{"formula": "InGa3Al2P6", "sg": "R3, rhombohedral", "case": "-0.5% strain applied along the [1-100] axis", "xc": "GGA-PBEsol", "mean transverse strain [%]": 0.120}
{"formula": "InAlN2O8", "sg": "C2", "xc": "GGA-PBE", "mean distance from the In site to its 4 nearest neighbours [Å]": 2.139}
{"formula": "BaPb3Al2Bi2O12", "sg": "I4mm, tetragonal", "xc": "GGA-PBEsol", "energy of formation [eV/atom]": -1.64}
{"formula": "Ca2TiSnO6", "sg": "P4/mmm, tetragonal", "xc": "GGA-PBE", "remark": "without LO-TO splitting", "top optical phonon [cm-1]": 768}
{"formula": "ScNbSi2", "sg": "Pmn2_1, orthorhombic", "case": "-1.2% biaxial strain parallel to (010)", "xc": "PET-MAD-S 1.6 (machine-learned potential)", "lowest optical phonon at the zone centre (negative if imaginary) [cm⁻¹]": 151.3}
{"formula": "B1 gallium(III) antimonide", "xc": "GGA-PBEsol", "remark": "doubtful", "energy relative to the R-3m structure [meV/atom]": -124.4}
{"formula": "Zn3InGaO6", "sg": "R3m, rhombohedral", "case": "+3.6% biaxial strain parallel to (0001)", "xc": "LDA", "mean electron mass [m_e]": 0.19, "experiment": "unstrained Zn3InGaO6 (R-3m): electron mass 0.2 m_e (Seebeck coefficient against carrier density)"}
{"formula": "ordered Ge1.5Si1.5N4", "sg": "P-6, hexagonal", "case": "+2% biaxial strain parallel to (0001)", "xc": "GGA-PBE", "calculated smallest direct gap [eV]": 2.472}
{"formula": "Mo3NbS8", "sg": "P-6m2, hexagonal", "xc": "GGA-PBEsol", "density of states within about 0.4 eV of the Fermi level [states/eV per atom]": 0.200}
{"formula": "TiRuIrAl", "sg": "P4mm, tetragonal", "xc": "GGA-PBEsol", "remark": "without LO-TO splitting", "top optical phonon [cm-1]": 409}
{"formula": "ordered Mg0.5Zn0.5Sc2Se4", "sg": "F-43m, cubic", "xc": "PET-OMat-S (machine-learned potential)", "energy of formation [eV/atom]": -1.49}
{"formula": "K2PtH4", "sg": "I4/mmm, tetragonal", "xc": "GGA-PBEsol", "volume [Å³/atom]": 17.6}
{"formula": "ordered Mg0.5Cd0.5S0.75Se0.25", "sg": "Cmmm, orthorhombic", "xc": "GGA-PBE", "lowest optical phonon at the zone centre (negative if imaginary) [cm⁻¹]": 15.95}
{"formula": "gamma-aluminum trihydride", "case": "-1% strain applied along the [100] axis", "xc": "GGA-PBEsol", "static permittivity": 9.8}
{"formula": "SnSSe", "case": "isolated sheet, under an in-plane biaxial strain of +1.5%", "xc": "r2SCAN+D3(BJ)", "mean electron mass [m_e]": 0.35}
{"formula": "KZn2BO3Cl2", "sg": "R32, rhombohedral", "case": "+0.8% biaxial strain parallel to (0001)", "xc": "PET-OMat-S (machine-learned potential)", "volume [Å³/atom]": 21.7}
{"formula": "ordered Ba0.5Sr0.5ZrO3", "sg": "P4/mmm, tetragonal", "case": "uniaxially strained by +1.6% along [100], zero transverse strain", "xc": "MACE-MPA-0 (machine-learned potential)", "energy relative to the unstrained cell [meV/atom]": 3.403, "uniaxial stress, positive in tension [GPa]": 4.386}
{"formula": "Nb2CN", "sg": "P-3m1, trigonal", "case": "ordered, space group P-3m1, 8% unlike pairs", "xc": "r²SCAN", "density of states within about 0.4 eV of the Fermi level [states/eV per atom]": 0.369}
{"formula": "Al4NPAs2", "sg": "Cm, monoclinic", "case": "-3% biaxial strain parallel to (001)", "xc": "MACE-MPA-0 (machine-learned potential)", "energy relative to the unstrained cell [meV/atom]": 11.88, "mean in-plane stress, positive in tension [GPa]": -3.443}
{"formula": "GdMoC3", "sg": "Pmmn", "xc": "PBE+U", "net moment [μB/atom]": 0.00}
{"formula": "BaCdSbF", "sg": "P4/nmm, tetragonal", "xc": "r²SCAN", "remark": "doubtful: it includes the strain energy of another functional's geometry", "energy of formation [eV/atom]": -2.03}
{"formula": "PbNiCo2O4", "sg": "P2/m, monoclinic", "xc": "GGA-PBE", "energy of formation [eV/atom]": -0.79}
{"formula": "PtP2SnSe6", "sg": "C2, monoclinic", "case": "+0.5% strain applied along the [001] axis", "xc": "LDA", "calculated band gap [eV]": 0.54}
{"formula": "L10 NiFe", "case": "biaxially strained by -4.5% in the (001) plane, cell otherwise fixed", "xc": "PET-OMat-S (machine-learned potential)", "energy relative to the unstrained cell [meV/atom]": 26.38, "mean in-plane stress, positive in tension [GPa]": -8.874}
{"formula": "Hf2TiSiO8", "sg": "I-4m2, tetragonal", "case": "uniaxially strained by +2.4% along [110], zero transverse strain", "xc": "HSE03", "calculated band gap [eV]": 5.21}
{"formula": "ordered Ge0.1Si0.9", "sg": "Imm2, orthorhombic", "case": "shear strain of +4.5% between the [100] and [001] directions", "xc": "Tersoff (force field)", "energy relative to the unstrained cell [meV/atom]": 8.875, "shear stress [GPa]": 3.107}
{"formula": "Sn3GeO8", "sg": "C2/m", "xc": "HSE06@PBE", "calculated smallest direct gap [eV]": 2.313}
{"formula": "ThPd4Al8", "sg": "I4/mmm, tetragonal", "xc": "AM05", "density of states within about 0.4 eV of the Fermi level [states/eV per atom]": 0.341}
{"formula": "gallium orthotantalate", "sg": "Pmc2_1, orthorhombic", "xc": "GGA-PBE", "density [g/cm³]": 6.866, "mean distance to the nearest neighbour [Å]": 1.953, "lattice constant a [Å]": 3.037, "lattice constant b [Å]": 5.015, "lattice constant c [Å]": 9.993, "mean distance from the Ta site to its 6 nearest neighbours [Å]": 2.005}
{"formula": "Sn3S5Se", "sg": "P3m1", "case": "-0.75% biaxial strain in the (0001) plane", "xc": "r2SCAN+D3(BJ)", "mean electron mass [m_e]": 0.37}
{"formula": "CdSnO2", "sg": "P4mm, tetragonal", "xc": "PBE+D3(BJ)", "volume [Å³/atom]": 17.0}
{"formula": "cadmium monosulfide", "sg": "P6_3mc, hexagonal", "xc": "B3LYP", "calculated smallest direct gap [eV]": 2.472, "experiment": "CdS (zincblende, F-43m): band gap 2.4 eV (300 K, direct)"}